Sc$_4$Sn$_3$O$_{12}$ in P-1 | HSE06 | computed direct band gap 4.51 eV
vanadia in P4/n | HSE06 | computed direct band gap 2.70 eV; vs experiment: V2O5 (Pmmn): smallest direct gap 2.3 eV (powder, diffuse reflectance)
hafnium titanate in I4$_1$md | HSE06 | computed direct band gap 4.16 eV | computed E$_{gap}$ with SO coupling 3.96 eV; vs experiment: HfTiO4 (orthorhombic, Pbcn): optical gap 3.42 eV (film, annealed, indirect allowed transition, XPS Hf:Ti 0.38:0.62, optical absorption)
Ca$_2$MgGeS$_4$ in P3m1 | r2SCAN | computed direct band gap 1.05 eV
GaSe2 in P-1 | HSE06 | computed direct band gap 1.36 eV | computed E$_{gap}$ with SO coupling 1.34 eV
chalcopyrite BeGeP$_2$ | r²SCANh | computed direct band gap 2.00 eV | computed E$_{gap}$ with SO coupling 1.61 eV | crystallographic density D$_x$ 3.43 g/cc | formation energy with respect to competing phases -42 meV atom⁻¹
RbInTeSe in R3m | HSE06 | computed direct band gap 1.25 eV | computed E$_{gap}$ with SO coupling 0.93 eV
trigonal Bi2O14RuSbSe2 in P-31c, No. 163 | HSE06 | computed direct band gap 1.94 eV | computed E$_{gap}$ with SO coupling 1.93 eV
SrMg$_2$Al$_2$N$_4$ in P4/m | r2SCAN | computed direct band gap 3.24 eV
GaTi$_2$Nb$_3$O$_{13}$ in P2/m | HSE06 | computed direct band gap 3.87 eV
Mg$_{11}$V$_{10}$O$_{21}$ in P-3m1 | HSE06 | computed direct band gap 3.52 eV
nickel chromate in Cmcm | HSE06 | computed direct band gap 2.95 eV
germanium monoselenide in Ama2 | HSE06 | computed direct band gap 1.57 eV; vs experiment: GeSe (Pnma): smallest direct gap 1.15 eV (single crystal, room-temperature absorption)
CaY$_2$O$_4$ in Fd-3m | HSE06 | computed direct band gap 5.92 eV
Cd2TiO4 in Fd-3m | HSE06 | computed direct band gap 3.93 eV | computed E$_{gap}$ with SO coupling 3.92 eV
Ba3PtZrSe2S4 in Cc | HSEsol | computed direct band gap 2.33 eV | crystallographic density D$_x$ 5.63 g/cc | formation energy with respect to competing phases 44 meV atom⁻¹
Ge6Si11 in R-3m | HSE06 | computed direct band gap 1.69 eV | computed E$_{gap}$ with SO coupling 1.57 eV | crystallographic density D$_x$ 3.01 g/cc | formation energy with respect to competing phases 58 meV atom⁻¹
BaLaAsO in P21/c | HSE06+D3 | computed direct band gap 1.85 eV | computed E$_{gap}$ with SO coupling 1.73 eV | crystallographic density D$_x$ 6.00 g/cc | formation energy with respect to competing phases 95 meV atom⁻¹
beryllium silicate in I-42d | HSE06 | computed direct band gap 8.10 eV; vs experiment: Be2SiO4 (R-3): band gap 8.5 eV (single crystal, 300 K, estimate from VUV reflection and luminescence excitation spectra)
Bi2MgCd2I3Br9 in P31m | HSEsol | computed direct band gap 3.26 eV | crystallographic density D$_x$ 5.11 g/cc | formation energy with respect to competing phases 21 meV atom⁻¹
Li$_5$Ca$_4$MgSiPN$_8$ in Pm | PBE0 | computed direct band gap 4.34 eV | crystallographic density D$_x$ 2.89 g/cc | formation energy with respect to competing phases 24 meV atom⁻¹
Mg$_2$GeTe$_2$Se$_2$ in C2 | HSE06 | computed direct band gap 1.52 eV | computed E$_{gap}$ with SO coupling 1.44 eV
ZnBeO2 in I-42d | HSE06 | computed direct band gap 4.62 eV
RbYSiS$_4$ in P2$_1$ | HSE06 | computed direct band gap 3.95 eV